Simulation summary

Ba4SnSiSe8 [Pm], on the lattice of Ba4SnSiS8 by GGA-PBEsol => lowest zone-center optical phonon frequency (negative if imaginary) 40.41 1/cm
ordered NbGe₀.₂₅Sn₀.₇₅ [P4̄3m] by HSE => lowest zone-center optical phonon frequency (negative if imaginary) -64.77 1/cm
double perovskite Cs2NaYI6 [Fm-3m] by GW (G₀W₀@r2SCAN) => calculated E_g^dir 5.536 eV [experiment: Cs2NaYI6 (P21/c): optical gap 3.65 eV (powder, diffuse reflectance)]
GeCSi₆ [Pm] by r²SCAN => volume 17.7 A^3/atom